PET-OMat-S+D3(BJ) (machine-learned potential) run on YSc4AlN6 (C2/m) finished: lowest optical-branch frequency at the BZ center (negative for an imaginary mode) = -135.7 cm⁻¹
DFT (r2SCAN) run on Ta4NbVN6 (P-6), neutral vacant tantalum site (Va_Ta) (site 1 of 3), supercell of 36 atoms finished: average outward displacement of the defect's nearest neighbors = 0.039 Å, maximum host-atom displacement = 0.041 Å
DFT (PBEsol) run on ordered In0.2Ga0.2Al0.6Sb (Cm) finished: lowest optical-branch frequency at the BZ center (negative for an imaginary mode) = 40.08 cm⁻¹
DFT (PBEsol) run on Y3Rh2Ag (P4/mmm), (101) surface, thickness t = 9.7 Å finished: density of states N(E) averaged over approximately EF ± 0.2 eV = 0.817 states/eV per atom
DFT (PBEsol) run on ordered PbSe0.5Te0.5 (I41/amd) finished: median energy of optical transitions = 1.983 eV
DD-RSH-CAM run on Rb3OI (P63/mmc), substitutional sulfur impurity at the iodine site (S_I), 1/6 substitution (remark: doubtful: the result may have an error that comes from the set-up or the analysis) finished: calculated largest Eg near the Fermi energy = 2.545 eV
hybrid DFT (HSE06) run on Y5ZrSb6 (C2/m), (010) surface, thickness t = 12.8 Å finished: electron work function = 3.5 eV
DFT (PBEsol) run on Nb3Si2 (P4/mbm), substitutional cadmium impurity at the silicon site (Cd_Si), 1/12 substitution finished: substitutional energy = 2.6 eV
DFT (r2SCAN) run on RuNiCuAl3 (P3m1), neutral Cu vacancy, 36-atom cell finished: density of states N(E) averaged over approximately EF ± 0.4 eV = 0.438 states/eV per atom
hybrid DFT (HSE06) run on alpha-Li2IrO3, (010) surface, thickness t = 8.4 Å finished: calculated band gap = 1.2 eV [measured: bulk Li2IrO3 (C2/m): band gap 0.34 eV (optical conductivity onset)]
hybrid DFT (HSE06) run on RbO4I (I41/a), (100) surface, thickness t = 9.0 Å finished: mean distance to the closest neighbouring atom = 1.931 Å, slab thickness between the outermost nuclei = 8.584 Å, smallest interatomic separation = 1.745 Å
PET-OMAD-S (machine-learned potential) run on HfTi2Ge2 (P4/mbm) (remark: without LO-TO splitting) finished: highest Γ-point phonon frequency = 291 cm⁻¹